First-principles data

Within DFT-LDA, CdRuPBi (R3m, #160) is found to have an average DOS within approximately ±0.2 eV of the Fermi level of 0.597 states/eV per atom and a ⟨vF⟩ of 4.677 10⁵ m/s.

Ge3Si3N8 (R3, #146) was studied in PW91, where its electron effective mass m* equals 0.36 m₀.

Na3LiCl4 (P-43m, #215) was studied in GGA-PBEsol (remark: without LO-TO splitting), where its highest-frequency Γ mode without LO–TO splitting equals 315 1/cm.

CSi5 (P3m1, #156) was studied in GGA-PBEsol, where its volume per atom equals 16.6 Å^3/atom.

Sc2InGaO6 (P-3m1, #164) (+1.6% (0001) biaxial strain) was studied in PW91, where its hole effective mass mh* harmonically averaged over directions equals 0.643 m₀.

Within SevenNet-0 (machine-learned potential), SnSi3O8 (C2, #5) is found to have an isotropic shear modulus μ (Hill approximation) of 24.57 GPa and an isotropic Young's modulus in the Voigt–Reuss–Hill (VRH) scheme of 43.53 GPa.

tetragonal BaTiO3 (P4mm) was studied in HSE06 hybrid DFT, where its theoretical direct gap Eg,dir equals 3.610 eV. When it is measured, the smallest direct gap is 3.13 eV (tetragonal, single crystal, 298 K, from k^2 extrapolation, optical absorption edge).

SrBaHf2O6 (P4/mmm, #123) (ε_[110] = -1%, uniaxial) was studied in PET-OMAD-S (machine-learned potential), where its volume per atom equals 14.0 Å^3/atom.

Ti5Ge3 (P63/mcm) was studied in GGA-PBEsol, where its volume per atom equals 15.7 Å^3/atom. As measured, it has a volume of 16.06 Å³/atom (diffraction).

Within r2SCAN meta-GGA, In2AlGaSe6 (R3, #146) is found to have a theoretical band-gap energy of 0.00 eV.

CsLuC2O6 (C2/c) (-1% uniaxial strain along [100]) was studied in GGA-PBEsol (remark: doubtful), where its hole effective mass mh* harmonically averaged over directions equals 2.582 m₀.

Within GGA-PBE, InGa3N4 (P-6m2, #187) is found to have a theoretical direct gap Eg,dir of 0.746 eV. As measured, InGa3N4 (alloy, P63mc) has a band gap of 2.55 eV (film, 105 nm, 295 K, optical transmission).

Within GGA-PBE, W3Cu (P2/m, #10) is found to have a mean bond length between the Cu site and its 14 nearest neighbours of 2.888 Å.

CsNa4 (Immm, #71) was studied in DFT-LDA, where its volume per atom equals 44.4 Å^3/atom.

NbSnMo2S8 (P-6m2, #187) was studied in DFT-LDA, where its average DOS within approximately ±0.4 eV of the Fermi level equals 0.260 states/eV per atom.

Within GGA-PBE, titanium arsenide (Fm-3m, #225) (-1.5% (001) biaxial strain) is found to have a volume per atom of 17.0 Å^3/atom.

Within HSE06@PBE, MgZn2Se3 (P3m1) is found to have a theoretical band-gap energy of 2.55 eV.

Within GGA-PBE, Lu4FeIn6Ga6 (Im-3m) is found to have a volume per atom of 20.9 Å^3/atom.

Within PET-OMat-S (machine-learned potential), calcite-type zinc carbonate (-3% (10-10) biaxial strain) is found to have an E(ε) − E(0) of 11.52 meV/atom and an average in-plane normal stress (+ tensile, − compressive) of -6.415 GPa.

BaVCr2O7 (Pmmn, #59) was studied in PBE+U, where its volume per atom equals 15.5 Å^3/atom.

SiSbAsO7 (P6_3, #173) was studied in r2SCAN+rVV10, where its electron effective mass m* equals 0.49 m₀.

Within LAK, GaSc4Al2N7 (I4mm, #107) is found to have a hole effective mass mh* harmonically averaged over directions of 0.392 m₀.

Within DFT-LDA, zinc-blende AlP (F-43m) (-1.6% biaxial strain in the (001) plane) is found to have a theoretical band-gap energy of 1.36 eV. In experiments on unstrained AlP (zincblende, F-43m), the band gap is 2.42 eV (300 K, indirect).

Within SevenNet-l3i5 (machine-learned potential), NiSi2 (Fm-3m) is found to have a bulk modulus B0 of 155 GPa.